As2 Lu1 P1 Zn3 (space group #187), +1% uniaxial strain along [0001], other dimensions held; PBEsol+U; total energy per atom referenced to zero strain: 1.212 meV per atom; uniaxial stress (tension positive): 1.645 GPa
ilmenite-type MnNiO3 (space group #148); PBEsol+U; maximum local spin moment: 2.919 μ_B [expt.: ordered moment 2.2 μB (for Mn, neutron diffraction)]
MgNi2Ga (space group Fm-3m); WC; volume per atom: 13 A^3/atom
Al1 In1 N3 Y1 (space group #99); PBEsol; cell parameter a: 3.296 angstrom; c-axis lattice parameter: 13.33 angstrom; density ρ: 6.253 g/cm³; average nearest-neighbor distance: 2.139 angstrom; d_min(N–first shell): 2.035 angstrom; maximum distance from N to its first-shell neighbors: 2.599 angstrom
Nb3RuCN2 (space group I4mm); PBEsol; minimum optical phonon frequency ω_min at the Γ point (imaginary modes negative): -114.2 1/cm
Mg2 Pb1 (space group #225), at 2 GPa; r2SCAN; calculated smallest valence-to-conduction band gap at the same k-point: 0.899 eV
fcc Ir (space group Fm-3m); PBE; volume per atom: 15 A^3/atom [expt.: volume 14.15 Å³/atom (diffraction)]
N2 Nb1 Zr1 (space group #187); PBE; electronic DOS in a window of about ±0.2 eV centered on the Fermi energy: 0.374 states/eV per atom; average band velocity magnitude at E_F: 4.379 10⁵ m/s
HfSiC2 (space group P-4m2); LAK (remark: doubtful: the gap is so narrow that the bands may be inverted); electron band mass: 0.40 m_0
Mg2 O3 Zn1 (space group #164), +0.8% uniaxial strain along [0001]; r2SCAN; electron band mass: 0.33 m_0
Re1 Ti1 (space group #65); PBE; electronic DOS in a window of about ±0.2 eV centered on the Fermi energy: 0.991 states/eV per atom; average band velocity magnitude at E_F: 4.489 10⁵ m/s
CoZn2O3 (space group Cmc21), spins ferromagnetic; PBE; volume per atom: 12 A^3/atom
ordered In0.75Ga0.25Te0.25Se0.75 (space group #156); HSE06@PBE; calculated smallest valence-to-conduction band gap at the same k-point: 0.603 eV
Al1 Ga2 In3 N6 (space group #38); PET-OMAD-S (machine-learned potential); volume per atom: 11 A^3/atom
α-quartz BeF2 (space group #152), +1.5% shear strain between [11-20] and [0001]; PBE; static k value: 3
Ge3 W5 (space group #193), +1.5% biaxial strain in the (0001) plane; PBEsol; volume per atom: 15 A^3/atom